Simulation summary

HISS run on KRhTe2 (potassium rhodium telluride) (P-3m1), Co incorporated on the Rh sublattice, site fraction 1/9 finished: calculated largest energy gap near the Fermi level = 1.148 eV, calculated energy separation between the highest filled and lowest empty states = 1.148 eV
DD-r2SCANH run on BeHgS2 (I-42d), Zn substituting for Be, 1 in 8 finished: calculated largest energy gap near the Fermi level = 2.559 eV, calculated energy separation between the highest filled and lowest empty states = 2.559 eV
HSE06 hybrid DFT run on beta-NaFeO2-type zinc germanium dinitride, Be incorporated on the Zn sublattice, site fraction 1/8 finished: calculated largest energy gap near the Fermi level = 3.401 eV, calculated energy separation between the highest filled and lowest empty states = 3.401 eV [lab value: undoped ZnGeN2 (Pna21): band gap = 3.2 eV (powder, diffuse reflectance at room temperature)]
r2SCAN meta-GGA run on YTa3N6 (yttrium tantalum nitride) (P2_1/m) finished: calculated largest energy gap near the Fermi level = 0.840 eV, calculated energy separation between the highest filled and lowest empty states = 0.840 eV
DFT (PBEsol) run on n = 3 Ruddlesden–Popper Sr4Ti3O10 finished: calculated largest energy gap near the Fermi level = 1.858 eV, calculated energy separation between the highest filled and lowest empty states = 1.858 eV [lab value: Sr4Ti3O10 (I4/mmm): band gap = 3.39 eV (film, 49.3 nm, in the basal plane, ellipsometry and reflectivity)]
HSE06 hybrid DFT run on Ni5O8 (nickel oxide) (C2/m), neutral Ni vacancy (site 3 of 3), cell size N_atoms = 26 (remark: not the ground state) finished: calculated largest energy gap near the Fermi level = 1.022 eV, calculated energy separation between the highest filled and lowest empty states = 1.022 eV, net spin magnetic moment per cell = 4 μB, largest on-site spin moment = 1.676 μB
DFT-LDA run on Ga2TeS, sheet finished: calculated largest energy gap near the Fermi level = 1.295 eV, calculated energy separation between the highest filled and lowest empty states = 1.295 eV
GW (G0W0 from r2SCAN) run on Mg4Al2Ta2SeN7 (P1), far pair finished: calculated largest energy gap near the Fermi level = 2.597 eV, calculated energy separation between the highest filled and lowest empty states = 1.316 eV
HSE06 hybrid DFT run on Pb3SnSSe3 (Amm2), neutral S antisite on the Sn site, cell size N_atoms = 32 finished: calculated largest energy gap near the Fermi level = 0.684 eV, calculated energy separation between the highest filled and lowest empty states = 0.684 eV
PBEsol+D3(BJ) run on 2H delafossite silver aluminium oxide finished: calculated largest energy gap near the Fermi level = 1.451 eV, calculated energy separation between the highest filled and lowest empty states = 1.451 eV [lab value: AgAlO2 (orthorhombic β, Pna21): band gap = 2.95 eV]
r2SCAN meta-GGA run on BaAgAsTe3 (P2_1/m) finished: calculated largest energy gap near the Fermi level = 0.225 eV, calculated energy separation between the highest filled and lowest empty states = 0.225 eV
HSE06+D3(BJ) run on VB2F8 (C2/m), neutral Cu interstitial, cell size N_atoms = 33 finished: calculated largest energy gap near the Fermi level = 2.295 eV, calculated energy separation between the highest filled and lowest empty states = 2.295 eV, net spin magnetic moment per cell = 10 μB, largest on-site spin moment = 2.674 μB
HSE06 hybrid DFT run on ZnTiNb2O8 (P2), neutral Ti-on-Nb antisite (6-fold site), 24-atom cell finished: calculated largest energy gap near the Fermi level = 2.045 eV, calculated energy separation between the highest filled and lowest empty states = 2.004 eV, net spin magnetic moment per cell = 1 μB, largest on-site spin moment = 0.425 μB
HSE06 hybrid DFT run on LiLaPtSn intermetallic (F-43m), Au incorporated on the Pt sublattice, site fraction 1/8 finished: calculated largest energy gap near the Fermi level = 0.759 eV, calculated energy separation between the highest filled and lowest empty states = 0.000 eV
DD-RSH-CAM run on Bi2OS2 (Cmc21), Sn substituting for Bi (3-fold site), 1 in 12 finished: calculated largest energy gap near the Fermi level = 0.583 eV, calculated energy separation between the highest filled and lowest empty states = 0.580 eV, net spin magnetic moment per cell = 1 μB, largest on-site spin moment = 0.133 μB [lab value: Bi2OS2 (P4/nmm): optical gap = 0.99 eV (from a Tauc plot that assumes a direct transition, at an unstated temperature, by diffuse reflectance, on a powder)]
sX-LDA run on CdS (Pmmn), Se substituting for S (site 1 of 2), 1 in 12 finished: calculated largest energy gap near the Fermi level = 1.697 eV, calculated energy separation between the highest filled and lowest empty states = 1.697 eV [lab value: undoped CdS (hexagonal (greenockite)): band gap = 2.42 eV (direct)]